Simulation summary

| compound | symmetry | case | observed | theory | volume [Å³/atom] |
|---|---|---|---|---|---|
| Na3Mg2TaO6 | C2/m | - | - | r2SCAN | 11 |
| B$_{4}$GeO$_{7}$ | Pmn2$_{1}$, #31 | - | - | HSE06 | 8 |
| Y10Pt5Bi | P4/nbm | - | - | r2SCAN | 25 |
| NaTi3Ru3AlBi | I-4m2 | - | - | r2SCAN | 18 |
| Fe$_{2}$Mn$_{3}$ | R$\bar{3}$m, #166 | - | - | r2SCAN | 14 |
| ScGa2Al | P4/mmm | - | - | r2SCAN | 17 |
| Ba2Ge | Pnma | - | volume 38.42 Å³/atom (diffraction) | r2SCAN | 39 |
| Ta2W9N18 | P-62m | - | - | r2SCAN | 11 |
| FMg$_{16}$N$_{23}$Sb$_{8}$ | P1, #1 | - | - | r2SCANh | 13 |
| CO$_{32}$Sc$_{7}$V$_{7}$Zr | Cm, #8 | - | - | HSE06 | 12 |
| AsIn$_{2}$P | I$\bar{4}$2d, #122 | - | - | r2SCAN+rVV10 | 27 |
| Hf5Ta2N10 | C2/m | - | - | r2SCAN | 15 |
| As$_{3}$LaZn$_{3}$ | Cm, #8 | - | As3LaZn3 (Pnma): volume 21.41 Å³/atom (296 K, diffraction) | r2SCAN | 22 |
| HfLu$_{3}$O$_{12}$V$_{4}$ | P2$_{1}$/m, #11 | - | - | r2SCAN+U | 11 |
| Ba$_{2}$HfO$_{12}$Sr$_{2}$Zr$_{3}$ | Pc, #7 | - | - | r2SCAN | 14 |
| Ac$_{2}$Be$_{2}$O$_{5}$ | C2/c, #15 | - | - | r2SCAN | 12 |
| HfFe6Ge6 | Immm | - | HfFe6Ge6 (P6/mmm): volume 13.47 Å³/atom (diffraction) | r2SCAN | 14 |
| P$_{2}$Ra$_{2}$S$_{6}$ | P31m, #157 | non-spin-polarized | - | r2SCAN+rVV10 | 26 |
| Tl2Hf4N3 | R-3m | - | - | r2SCAN | 16 |
| P$_{40}$Si$_{3}$Sr$_{21}$Zn$_{41}$ | P3, #143 | - | - | LAK | 21 |
| Bi$_{2}$Ni$_{9}$S$_{6}$Se$_{2}$ | Pmmm, #47 | - | - | r2SCAN | 16 |
| AgFeSe2 | Pna21 | - | - | r2SCAN | 24 |
| HfMn$_{4}$O$_{24}$Sc$_{3}$Ti$_{8}$ | R3, #146 | - | - | r2SCAN | 11 |
| La$_{2}$NiSi | Pmc2$_{1}$, #26 | - | - | r2SCAN | 24 |
| CuS$_{4}$Zn$_{3}$ | I$\bar{4}$2m, #121 | - | - | r2SCAN | 19 |
| Al$_{3}$In$_{3}$S$_{8}$Si | C2, #5 | - | - | r2SCAN+rVV10 | 24 |
| CaNi3O6 | P6322 | - | - | r2SCAN+U | 12 |
| B$_{6}$Mn$_{7}$Si$_{2}$ | Cmmm, #65 | - | - | r2SCAN | 9 |
| LaDyAl2O6 | R32 | - | - | r2SCAN | 11 |
| O$_{5}$Pm$_{2}$SeY$_{2}$ | P$\bar{3}$m1, #164 | - | - | r2SCAN | 16 |
| MgCdB | P-3m1 | - | - | r2SCAN | 15 |
| Nd$_{2}$O$_{7}$Si$_{2}$ | P$\bar{1}$, #2 | - | Nd2O7Si2 (P212121): volume 13.84 Å³/atom (diffraction) | HSE06 | 13 |